First-principles data

Task: estimate the SevenNet-0 (machine-learned potential) result for AlIn4As5 (space group I-4, tetragonal).
Answer: cell volume per atom 28.3 Å^3/atom

Q: What does GFN1-xTB (tight binding) give for Cu (space group I4/mmm, tetragonal) (remark: doubtful: the cell is unstable against strain in DFT)?
A: The elastic tensor component C11 is 64.44 GPa, the elastic tensor component C12 is 78.46 GPa, the elastic tensor component C13 is 68.22 GPa, the elastic tensor component C33 is 90.88 GPa and the elastic tensor component C44 is 29.42 GPa.

Q: What does GW (G₀W₀@PBEsol) give for GaAl2InO6 (space group R3, rhombohedral)?
A: The computed band-gap energy is 5.20 eV.

Q: What does LDA give for GaInN2 (space group P3m1, trigonal)?
A: The computed band-gap energy is 0.50 eV.
Experimentally, In0.5Ga0.5N (alloy, wurtzite, P63mc) has a band gap of 1.75 eV (film, 295 K, optical absorption).

Q: What does GFN1-xTB (tight binding) give for W4SSe7 (space group P3m1) (-2.4% biaxial strain in the (0001) plane)?
A: The cell volume per atom is 17.8 Å^3/atom.

Task: estimate the PET-OMat-S+D3(BJ) (machine-learned potential) result for W4SSe6Te (space group Cm, monoclinic).
Answer: min. optical phonon freq. at Γ (imag. as negative) 21.42 1/cm

Q: What does HSE06@PBE give for AlInPAs (space group Pm, monoclinic)?
A: The computed lowest direct bandgap is 1.793 eV.

Task: estimate the PBE+D3(BJ) result for PtSnS4 (space group P-3m1, trigonal) (+2% biaxial strain parallel to (0001)).
Answer: lattice constant a 3.687 Å, c 10.33 Å, crystallographic density Dx 6.039 g/cm³, average nearest-neighbor distance 2.503 Å, minimum first-shell coordination distance d_min of Pt 2.419 Å and longest Pt bond length in the first coordination shell 2.419 Å

Q: What does r2SCAN give for Co2NiSi6 (space group I4/mmm) (-2% uniaxial strain along [100])?
A: The cell volume per atom is 12.5 Å^3/atom.

Task: estimate the PBEsol result for Ti2ZrHf2N5 (space group Imm2, orthorhombic).
Answer: formation energy per atom -1.94 eV atom⁻¹

Task: estimate the CHGNet 0.3.0 (machine-learned potential) result for cubic Li3Bi (space group Fm-3m) (+1.2% biaxial strain in the (001) plane).
Answer: min. optical phonon freq. at Γ (imag. as negative) 82.52 1/cm

Q: What does PBEsol give for AlGa7P8 (space group P3m1, trigonal)?
A: The directionally averaged hole effective mass (harmonic mean) is 0.276 m0.

Task: estimate the r2SCAN result for Mn2SeTe (space group P-6m2, hexagonal) (+0.8% biaxial strain parallel to (0001)).
Answer: magnetic moment per atom 0.00 μ_B/atom

Q: What does r2SCAN give for Ba2SnPbO6 (space group Cmmm) (on the lattice of Ba2SnTiO6)?
A: The computed lowest direct bandgap is 1.536 eV.

Q: What does revTPSS give for ZrGeO4 (space group I-4m2, tetragonal) (remark: doubtful)?
A: The directionally averaged hole effective mass (harmonic mean) is 5.186 m0.

Task: estimate the MACE-MPA-0 (machine-learned potential) result for HfCoNi2Si4 (space group Pm) (+2% uniaxial strain along [100], other dimensions held).
Answer: strain energy per atom 3.023 meV/atom and uniaxial tensile stress (negative in compression) 3.542 GPa

Task: estimate the PBE result for TiZrO4 (space group C2/m, monoclinic) (uniaxially strained by +2.4% along [010], zero transverse strain).
Answer: directionally averaged hole effective mass (harmonic mean) 2.763 m0

Task: estimate the PBEsol result for TiHfN2 (space group P4/mmm, tetragonal) (+1.5% biaxial strain parallel to (001)).
Answer: ε⊥ (normal to the (001) plane) -0.663 %

Task: estimate the WC result for Ta2CN (space group P4/nmm, tetragonal) (+1% biaxial strain parallel to (100)).
Answer: cell volume per atom 10.9 Å^3/atom

Task: estimate the PBEsol result for BiNbLi2O6 (space group R3, rhombohedral) (+1.2% biaxial strain parallel to (0001)).
Answer: strain energy per atom 1.558 meV/atom and mean in-plane stress σ∥ (positive = tensile) 2.192 GPa

Task: estimate the r²SCAN+rVV10 result for TiSiO4 (space group P63mc).
Answer: computed band-gap energy 4.59 eV

Task: estimate the r2SCAN result for CdMg3O4 (space group Pm-3m, cubic) (-1.5% biaxial strain in (111), no Poisson relaxation).
Answer: strain energy per atom 6.831 meV/atom and mean in-plane stress σ∥ (positive = tensile) -6.300 GPa

Task: estimate the CHGNet 0.3.0 (machine-learned potential) result for Al4PAs3 (space group Pmm2, orthorhombic) (+1% biaxial strain parallel to (001)).
Answer: strain energy per atom 0.510 meV/atom and mean in-plane stress σ∥ (positive = tensile) 0.342 GPa

Q: What does LDA (VWN) give for HfTe2 (space group P-3m1, trigonal) (2 GPa)?
A: The computed band-gap energy is 0.00 eV.

Task: estimate the PBE0@PBE result for AlAsO4 (space group I-4, tetragonal).
Answer: computed band-gap energy 7.16 eV

Q: What does PET-OMAD-S (machine-learned potential) give for WMg4SiO8 (space group P3m1, trigonal)?
A: The cell volume per atom is 11.1 Å^3/atom.

Task: estimate the PBE result for MoW7 (space group C2/m, monoclinic) (uniaxial strain ε = +0.8% along [010]).
Answer: lattice constant a 5.493 Å, lattice parameter b 9.062 Å, c 5.497 Å, crystallographic density Dx 17.80 g/cm³, average nearest-neighbor distance 2.747 Å and minimum first-shell coordination distance d_min of W 2.747 Å

Q: What does r2SCAN give for Pt6FeMn (space group Fm-3m, cubic) (remark: not the ground state; doubtful: it includes the strain energy of another functional's geometry)?
A: The formation energy per atom is -0.40 eV atom⁻¹.

Q: What does rSCAN give for TiO2 (space group P3_121, trigonal) (uniaxial strain ε = +1% along [0001])?
A: The electron effective mass is 1.22 m0.
In the lab, unstrained TiO2 (anatase, I41/amd) shows an electron mass of 1 m_e (smallest effective mass, slightly oxygen-deficient).

Q: What does PET-MAD-S 1.6 (machine-learned potential) give for NbTaCN (space group P-6m2, hexagonal) (+2% biaxial strain in (0001), no Poisson relaxation)?
A: The strain energy per atom is 16.21 meV/atom and the mean in-plane stress σ∥ (positive = tensile) is 11.31 GPa.

Task: estimate the PBEsol result for rock-salt YSb (space group Fm-3m).
Answer: cell volume per atom 28.6 Å^3/atom
As measured, YSb (Fm-3m) has a volume of 29.28 Å³/atom (diffraction).

Task: estimate the WC result for Zn4As2S (space group P4/mmm, tetragonal) (remark: doubtful).
Answer: density of states within about 0.2 eV of the Fermi energy 0.318 states/eV per atom